compound & symmetry & system & functional & remark & result & lab value \\
\hline
Cr$_5$Ho$_{13}$Sb$_6$O$_{42}$ & No. 1 & - & r2SCAN+U & - & B$_0$ 186 GPa & - \\
Sc2SCl2 & P-31m & - & r2SCAN & - & atomic volume 21.5 A^3/atom & - \\
Rh2IrTe3 & P63/mmc & (10-12) surface & r2SCAN+rVV10 & - & surface formation energy 0.68 J m-2 & - \\
Sb$_2$OSe$_2$ & No. 12 & - & r2SCAN+rVV10 & - & theoretical density 5.77 g/cm3; E$_{hull}$ (compound itself excluded from the hull) 6 meV per atom; cohesive energy 3.42 eV atom⁻¹ & - \\
In$_7$Nb$_2$N(0001) surface & No. 164 & - & r2SCAN & - & surface formation energy 0.30 J m-2 & - \\
Y$_2$CF$_2$ & No. 186 & temperature: 300 & Boltzmann equation in r2SCAN & - & κ$_l$,avg (300 K, phonon BTE, r2SCAN) 5.05 W/m-K; κ$_{lat}$ along the lowest-conductivity axis (T = 300 K, r²SCAN) 1.76 W/m-K; ratio of the largest to the smallest principal lattice thermal conductivity at 300 K calculated with r2SCAN 3.8; mean relative phonon linewidth at 300 K (r2SCAN) 2.2 %; r2SCAN BTE coherent share of κ$_{lat}$ at 300 K 8.84 % & - \\
GaLiO$_2$ & No. 8 & - & r2SCAN & - & theoretical density 4.24 g/cm3; E$_{hull}$ (compound itself excluded from the hull) 27 meV per atom; cohesive energy 4.71 eV atom⁻¹ & GaLiO2 (orthorhombic, class 2mm, Pna21): density = 4.19 g/cm³ \\
Cd$_7$Sr$_6$K$_2$Ge$_{39}$ & No. 146 & - & r2SCAN+rVV10 & - & net spin moment 0.00 μ_B/atom & - \\
C14 Be$_2$Mo & - & - & anisotropic Eliashberg theory in PBEsol & - & superconducting transition temperature from anisotropic Eliashberg theory 0.3 K & - \\
orthorhombic W$_3$Sc$_2$O$_{12}$ & - & - & r2SCAN & without LO-TO splitting & ω$_{max}$(Γ) 1031 cm-1 & - \\
Al$_5$Mg$_6$CsTe$_{14}$ & No. 1 & - & r2SCAN, static, by perturbation theory & - & static SHG coefficient d for parallel polarizations in the optimal direction 21.69 pm/V; zero-frequency second-order non-linear optical coefficient d of the powder 14.83 pm/V & - \\
Be$_4$Cu & No. 87 & - & r2SCAN & - & atomic volume 8.5 A^3/atom & - \\
NdSr$_3$Ge$_4$O$_{12}$ & No. 123 & - & r2SCAN+rVV10 & - & theoretical density 6.51 g/cm3; E$_{hull}$ (compound itself excluded from the hull) 80 meV per atom & - \\
ordered MgHf$_{0.5}$Zr$_{1.5}$N$_3$(0001) surface & No. 194 & - & r2SCAN & - & surface formation energy 2.13 J m-2 & - \\
ScGe$_3$ & No. 63 & - & r2SCAN & - & net transport spin polarization along the majority-spin direction 0.00 %; ω$_p$,min over all directions 3.44 eV; plasma frequency maximized over polarization directions 6.16 eV; ρ × λ 14.9 10⁻¹⁶ Ω m²; minimum ρλ over the transport axes 11.6 10⁻¹⁶ Ω m²; resistivity × electron MFP, worst axis 29.1 10⁻¹⁶ Ω m² & - \\
CsCl-type AlCe & - & - & r2SCAN & - & B$_0$ 56 GPa & - \\
NbHfONS$_2$ & No. 160 & - & r2SCAN+rVV10 & - & heat of formation -1.92 eV atom⁻¹ & - \\
BeSrI$_4$ & No. 62 & temperature: 300 & Boltzmann equation in r2SCAN+rVV10 & - & average lattice thermal conductivity at 300 K (r2SCAN+rVV10) 0.30 W/m-K; smallest eigenvalue of the κ$_L$ tensor at 300 K (r2SCAN-BTE) 0.28 W/m-K; max/min LTC anisotropy at 300 K (DFT-r2SCAN + BTE) 1.20; average phonon linewidth-to-frequency ratio at 300 K from the Boltzmann transport equation with r2SCAN 7.92 %; r2SCAN BTE coherent share of κ$_{lat}$ at 300 K 45.81 % & - \\
Dy5S4F7 & I4/mmm & - & r2SCAN+rVV10 & 4f moments left out & net spin moment 0.00 μ_B/atom & - \\
Mg$_8$AgLu$_2$LiS$_{12}$ & No. 5 & - & r2SCAN & - & heat of formation -1.71 eV atom⁻¹ & - \\
2H-MoTe2 & P63/mmc & - & r2SCAN+rVV10 & - & atomic volume 26.3 A^3/atom & volume = 24.96 Å³/atom (diffraction) \\
DyNaF$_4$ & No. 1 & - & r2SCAN & - & maximum directional lattice thermal conductivity at 300 K from the Boltzmann transport equation with r2SCAN 2.46 W/m-K & - \\
SiC$_3$ & No. 12 & - & HSE06, on the structure from r2SCAN & - & high-frequency dielectric constant (HSE06) 4.24 & - \\
SnONH(0001) surface & No. 160 & - & r2SCAN+rVV10 & may be polar & surface formation energy 0.77 J m-2 & - \\
ScGd$_3$O$_6$(110) surface & No. 36 & - & r2SCAN & - & IP 5.33 eV & - \\
ScSbTe & No. 129 & spin-orbit: if heavy & Ziman's formula (on r2SCAN's electron-phonon coupling, with PBEsol's spin-orbit correction) & - & r2SCAN phonon-limited temperature coefficient of resistivity α at 300 K with any correction for spin-orbit coupling 0.354 % per K & - \\
MgMnB$_2$O$_6$ & No. 148 & temperature: 300 & Boltzmann equation in r2SCAN+U & without scattering by spins & mean phonon thermal conductivity κ$_{ph}$ at 300 K calculated using r2SCAN with a Hubbard U correction 23.0 W/m-K; smallest principal value of the lattice thermal conductivity tensor at 300 K from the Boltzmann transport equation with r²SCAN+U 15.27 W/m-K; κ$_L$,max/κ$_L$,min at 300 K from the r²SCAN+U phonon BTE 1.76 & - \\
ilmenite-type CuVO3 & R-3 & temperature: 300 & Boltzmann equation in r2SCAN+U & - & mean phonon thermal conductivity κ$_{ph}$ at 300 K calculated using r2SCAN with a Hubbard U correction 3.72 W/m-K; smallest principal value of the lattice thermal conductivity tensor at 300 K from the Boltzmann transport equation with r²SCAN+U 2.36 W/m-K; κ$_L$,max/κ$_L$,min at 300 K from the r²SCAN+U phonon BTE 1.87; mean phonon Γ/ω at 300 K (r2SCAN+U BTE) 4.60 %; relative contribution of phonon coherences to the lattice thermal conductivity at 300 K (BTE, r2SCAN+U) 14.00 % & - \\
SbAsTe3 & R3m & - & r2SCAN+rVV10 & - & heat of formation -0.05 eV atom⁻¹ & - \\
BiGaBa$_{11}$As$_8$ & No. 45 & temperature: 300 & Boltzmann equation in PET-MAD, on a structure that the potential relaxed and DFT didn't & - & mean phonon thermal conductivity κ$_{ph}$ at 300 K from the Peierls-Boltzmann equation with a learned interatomic potential 0.38 W/m-K; phonon thermal conductivity in the direction of highest conductivity at 300 K from Boltzmann transport calculations with an ML potential 0.40 W/m-K; lattice thermal conductivity along the least conductive direction at 300 K (BTE, machine-learned potential) 0.36 W/m-K; highest-to-lowest directional ratio of lattice thermal conductivity κ$_l$ at 300 K obtained by solving the BTE with a machine learning potential (MLP) 1.10; average lattice thermal conductivity without isotope scattering at 300 K from the Boltzmann transport equation with a machine-learned interatomic potential 0.38 W/m-K; mean frequency-normalised phonon linewidth at 300 K from MLIP-based Boltzmann transport 5.08 % & - \\
ZnSi$_2$As$_2$Se$_2$ & No. 111 & - & r2SCAN+rVV10 & - & atomic volume 22.1 A^3/atom & - \\
Mg4GeTe5 & R-3m & - & r2SCAN+rVV10 & - & net spin moment 0.00 μ_B/atom & - \\